Computed values

LiPtGa2 in Fm-3m; PBE; volume 14.7 Å³ per atom; vs observed: volume = 13.87 Å³/atom (diffraction)
HgSeSO7 in P21/c; HSE06+D3; volume 14.2 Å³ per atom
tetragonal Cd3 Gd1 Lu2 in P4/mmm; r²SCAN; volume 25.0 Å³ per atom
defect chalcopyrite CdGa2Se4 in I-4; r2SCAN+rVV10; volume 25.5 Å³ per atom; vs observed: volume = 25.28 Å³/atom (diffraction)